First-principles data

Calculations on Ba7AlBi2O2 (I4/mmm) with DFT (r2SCAN) yield a density ρ of 5.599 g/cc, an average nearest-neighbor distance of 3.000 Å, a lattice constant a of 5.367 Å, a c of 29.62 Å and an average Al-site bond length (12 nearest neighbors) of 3.856 Å.
Calculations on Cr2La2C3 (C2/m) with DFT (r2SCAN) yield a density ρ of 6.704 g/cc, an average nearest-neighbor distance of 2.114 Å, a lattice constant a of 10.43 Å, a unit-cell edge length b of 3.510 Å, a c of 6.669 Å and an interaxial angle β in the conventional cell of 122.0 °.
With DFT-PBEsol, we obtain for BaSr4O5 (I4/m) a density ρ of 5.334 g/cc, an average nearest-neighbor distance of 2.529 Å, a lattice constant a of 8.235 Å, a c of 5.214 Å and an average Ba-site bond length (6 nearest neighbors) of 2.666 Å.
Calculations on IrCoNi2Al4 (Fmmm) with DFT (r2SCAN) yield a density ρ of 8.144 g/cc, an average nearest-neighbor distance of 2.476 Å, a lattice constant a of 5.760 Å, a unit-cell edge length b of 8.227 Å and a c of 16.40 Å.
With DFT-PBEsol, we obtain for thulium oxyselenide (P-3m1) a density ρ of 9.092 g/cc, an average nearest-neighbor distance of 2.366 Å, a lattice constant a of 3.736 Å, a c of 6.783 Å and an average Se-site bond length (6 nearest neighbors) of 2.944 Å. When it is measured, a = 3.774 Å (single crystal, 100 K, single-crystal X-ray diffraction).
With DFT (r2SCAN), we obtain for Cu4TaMg (F-43m) ((001) in-plane biaxial strain of +0.75%) a density ρ of 9.301 g/cc, an average nearest-neighbor distance of 2.567 Å, a distance from tantalum to the closest atom in its first coordination shell of 2.840 Å, a maximum distance from Ta to its first-shell neighbors of 2.987 Å and an out-of-plane strain ε_⊥ for the (001) orientation of -0.759 %.
Calculations on PdV2Si2 (P4/mbm) with DFT (r2SCAN) yield a density ρ of 6.590 g/cc, an average nearest-neighbor distance of 2.401 Å, a lattice constant a of 6.256 Å, a c of 3.405 Å and an average V-site bond length (15 nearest neighbors) of 2.851 Å.
Calculations on SnHfS4 (C2/m) with r2SCAN+D3(BJ) yield a density ρ of 5.162 g/cc, an average nearest-neighbor distance of 2.542 Å, a lattice constant a of 13.35 Å, a unit-cell edge length b of 3.630 Å, a c of 6.360 Å and an interaxial angle β in the conventional cell of 117.4 °.
With DFT (r2SCAN), we obtain for yttrium disilicide (Cmcm) a density ρ of 3.973 g/cc, an average nearest-neighbor distance of 2.643 Å, a lattice constant a of 3.819 Å, a unit-cell edge length b of 16.84 Å, a c of 3.771 Å and an average Si-site bond length (12 nearest neighbors) of 3.163 Å. In the lab, YSi2 (α) shows a density of 4.52 g/cm³ (X-ray).
Calculations on LaAu4Cd3 (P4/mmm) with DFT (r2SCAN) yield a density ρ of 11.20 g/cc, an average nearest-neighbor distance of 2.791 Å, a lattice constant a of 5.187 Å, a c of 6.967 Å and a Cd-site bond distance averaged over the first neighbor shell of 2.816 Å.
Calculations on Ag3Zn (Fm-3m) with DFT-PBEsol yield a density ρ of 10.09 g/cc, an average nearest-neighbor distance of 2.750 Å, a lattice constant a of 6.350 Å and an average Ag-site bond length (8 nearest neighbors) of 2.750 Å.
Calculations on Ru2V2Ti2NbZr (P-4m2) with DFT (r2SCAN) yield a density ρ of 7.587 g/cc, an average nearest-neighbor distance of 2.729 Å, a lattice constant a of 4.479 Å, a c of 6.369 Å and an average Nb-site bond length (8 nearest neighbors) of 2.722 Å.
With DFT (r2SCAN), we obtain for cubic ferroferric oxide (ε_[110] = +2%, uniaxial) a density ρ of 5.245 g/cc, an average nearest-neighbor distance of 1.928 Å, a distance from iron to the closest atom in its first coordination shell of 1.879 Å, a maximum distance from Fe to its first-shell neighbors of 2.071 Å and an avg. transverse strain ε_T of -0.643 %. Experimentally, unstrained Fe3O4 (Fd-3m) has a density of 5.2 g/cm³ (293 K).
With DFT (r2SCAN), we obtain for AgCuPd8 (P4/m) a density ρ of 11.45 g/cc, an average nearest-neighbor distance of 2.710 Å, a lattice constant a of 6.191 Å, a c of 3.870 Å and an average Pd-site bond length (12 nearest neighbors) of 2.759 Å.
Calculations on PbCd2HgSe4 (Aem2) with hybrid DFT (HSE06) yield a density ρ of 6.212 g/cc, an average nearest-neighbor distance of 2.706 Å, a lattice constant a of 8.977 Å, a unit-cell edge length b of 8.989 Å and a c of 12.57 Å.
Calculations on As3N5 (C2/c) (at 20 GPa) with DFT (r2SCAN) yield a density ρ of 5.406 g/cc, an average nearest-neighbor distance of 1.732 Å, a distance from arsenic to the closest atom in its first coordination shell of 1.641 Å, a maximum distance from As to its first-shell neighbors of 1.900 Å and a volume strain ε_V of -25.85 %.